Simulation summary

WC gives PdAgNiSn₂ [P3m1, No. 156] a density of states within about 0.2 eV of the Fermi energy of 0.349 states/eV per atom.
MACE-MPA-0+D3(BJ) (machine-learned potential) gives CdAlBiS [R3m] a frequency of the lowest Γ-point optical mode (negative values denote imaginary frequencies) of 45.07 cm-1.
HSE06 predicts that Zn₃HgSe₂STe [Pm, No. 6] has an average electron effective mass of 0.12 m₀.
r2SCAN predicts that Ti2MoZr6N3 [C2/m] (-1% uniaxial strain along [010]) has a frequency of the lowest Γ-point optical mode (negative values denote imaginary frequencies) of 81.01 cm-1.
PBEsol gives ceria (CeO₂) [Fm3̄m, No. 225] (-0.8% (001) biaxial strain) a volume per atom of 13.0 Å3/atom. In experiments on unstrained CeO2 (Fm-3m), the volume is 13.19 Å³/atom (295 K, diffraction).
HISS predicts that Cd₆Zn₂SSe₇ [P3m1, No. 156] (+4.5% (0001) biaxial strain) has a computed minimum vertical band gap of 1.987 eV, a strain energy of 30.82 meV atom⁻¹ and an avg. in-plane stress (+ = tension) of 3.926 GPa.
optB86b-vdW predicts that Lu₂Sc₂S₄BrCl₃ [Fmm2, No. 42] (remark: doubtful: it includes the strain energy of another functional's geometry) has an energy of mixing ΔE_mix (reference states: LuScS₂Br₂ and LuScS₂Cl₂, both in space group Pmm2) of 3.149 meV atom⁻¹.
HISS gives Cs₃CuF₆ [P1̄, No. 2] (at 2 gigapascals) a magnetic moment of 0.20 Bohr magnetons per atom.
HISS+SOC predicts that LaCu₂InO₄ [P3̄m1, No. 164] (+3% (0001) biaxial strain) has a volume per atom of 16.4 Å3/atom.
MACE-MPA-0 (machine-learned potential) gives Mg₂ScNi₃ [P4/mmm, No. 123] a volume per atom of 14.7 Å3/atom.
PBEsol predicts that cubic perovskite SrSiO₃ (at 5 gigapascals) has a volume per atom of 9.5 Å3/atom. Measurements on SrSiO3 (C2/c) at ambient pressure find a volume of 14.87 Å³/atom (293 K, diffraction).
PBEsol gives Ga3Al2N3P2 [R3m] a ΔEf of -0.47 eV atom⁻¹.
PBEsol predicts that ZrTi₃Si₂Ge₂ [Pm, No. 6] has a frequency of the lowest Γ-point optical mode (negative values denote imaginary frequencies) of 123.0 cm-1, a dimensionless electron–phonon coupling λel-ph of 0.146 and an electronic mean free path at T = 300 K of 13.86 nm.
rVV10 predicts that AsPO₂F₂ [P1, No. 1] has a volumetric mass density of 3.121 g/cm3, an average nearest-neighbour interatomic distance of 1.695 Å and a mean separation ⟨d⟩ between phosphorus and its 3 closest neighbors of 1.637 Å.
LDA predicts that In₃Al₃N₂Sb₄ [P3m1, No. 156] has a volume per atom of 24.2 Å3/atom.
AM05+SOC predicts that NbRu₂Ti [Fm3̄m, No. 225] has a computed band gap of 0.00 eV.